DFT results

Nb6Cd3Ag (Amm2)
functional: r2SCAN
density: 8.867 g/cm³
mean distance to the nearest neighbour: 2.836 Å
lattice constant a: 4.791 Å
lattice constant b: 4.788 Å
lattice constant c: 16.37 Å
mean distance from Nb to its 8 nearest neighbours: 2.854 Å

CaYAgGa (F-43m)
functional: PBEsol
formation energy: -0.4 eV per atom

HfTi2Re (Immm)
functional: HSE06
density of states within about 0.2 eV of the Fermi level: 0.483 states/eV per atom
mean Fermi velocity: 3.764 10⁵ m/s

Pt2AuZn (Pmm2)
functional: r2SCAN
formation energy: -0.2 eV per atom

CaYAsS (R3m)
functional: LC-ωPBE
calculated smallest direct gap: 6.267 eV

CaMgSn (Pnma)
functional: r2SCAN
density: 3.766 g/cm³
mean distance to the nearest neighbour: 3.025 Å
lattice constant a: 7.870 Å
lattice constant b: 4.698 Å
lattice constant c: 8.735 Å
mean distance from the Sn site to its 9 nearest neighbours: 3.158 Å
expt.: a = 7.86, b = 4.66, c = 8.74 Å (on the paper's own axes)

Hg2Zn4S5Se (R3m), under biaxial strain of +1% in the (0001) plane
functional: LDA
calculated band gap: 0.5 eV

Mg4Ag5PdSn2 (Cm)
functional: PET-MAD-S 1.6 (machine-learned potential)
formation energy: -0.2 eV per atom